Simulation summary

| Formula | Symmetry | System | Functional | Remark | Result | expt. |
|---|---|---|---|---|---|---|
| MoZn7 | Fm-3m | Ag substituting for Zn (next to 12 Zn), 1 in 28 | PBE | doubtful: it includes the strain energy of another functional's geometry | substitution energy -0.1 eV | - |
| MnFePtNi9 | Amm2 | - | PBEsol | - | energy of formation -0.1 eV/atom | - |
| ZnCdTe$_{2}$ | No. 122 | (110) slab, t$_{film}$ = 8.9 Å | HSE06@PBE | - | theoretical band gap 2.4 eV | - |
| 3R-MoSSe | R3m | sheet, 1 layer | r2SCAN | doubtful: it includes the strain energy of another functional's geometry | energy of formation -0.9 eV/atom | - |
| In2TeSe | R3m | sheet, 2 layers | rev-vdW-DF2 | - | ionization energy 5.6 eV | - |
| RuRe | No. 164 | (10$\bar{1}$0) slab, t$_{film}$ = 4.8 Å | PET-OMat-S (machine-learned potential) | - | surface energy 2.7 J/m2 | - |
| MnCoFe$_{2}$ | No. 123 | (110) slab, t$_{film}$ = 3.9 Å | r2SCAN | - | density of states at the Fermi level 0.909 states/eV per atom; spin polarisation near the Fermi level -67.23 %; largest spin moment on one atom 3.552 μB | - |
| Co4HfZrSi4 | P4/mmm | - | PW91 | - | density of states within about 0.4 eV of the Fermi level 0.577 states/eV per atom | - |
| Si$_{5}$C$_{3}$Ge$_{2}$ | No. 119 | In$_{Si}$ center (site 3 of 3), doped with 10% indium | PBEsol | - | density of states within about 0.4 eV of the Fermi level 0.178 states/eV per atom | - |
| hcp Re | P63/mmc | (11-20) surface, 9.6 Å film | PBE | - | density of states within about 0.2 eV of the Fermi level 0.744 states/eV per atom | - |
| Ti$_{4}$CN$_{3}$ | No. 123 | C$_{N}^{0}$ center (site 2 of 2), 32-atom cell, chemical potentials of the pure elements | PBE | - | defect formation energy 1.6 eV | - |
| Zr$_{2}$BC$_{2}$ | No. 69 | - | r2SCAN | - | volume 12 Å³/atom | - |
| Mo3Fe3N | Fd-3m | - | PBE | not the ground state | density of states within about 0.4 eV of the Fermi level 1.034 states/eV per atom; spin polarisation near the Fermi level 1.93 %; largest spin moment on one atom 1.330 μB | - |
| SnGe$_{2}$Se$_{2}$Te | No. 156 | (11$\bar{2}$0) slab, t$_{film}$ = 6.2 Å | optB88-vdW | - | ionization energy 5.1 eV | - |
| Cr$_{2}$MgO$_{4}$ | No. 141 | H$_{i}^{0}$ center, periodic cell with 28 atoms | rSCAN | - | theoretical widest gap near the Fermi level 0.942 eV; theoretical gap between filled and empty levels 0.459 eV | Cr2MgO4 (Fd-3m): band gap 3.47 eV (nanostructure, UV-vis absorbance) |
| TiSi | No. 65 | (010) slab, t$_{film}$ = 12.3 Å | PBE | - | theoretical band gap 0.0 eV | bulk TiSi (Pnma): band gap 0 eV (metallic, no gap) |